Gd2Pt (Pnma): calculated and measured properties

Volume. Calculations give 25.71 Å³/atom with r²SCAN. Measurements give 25.52 Å³/atom (diffraction).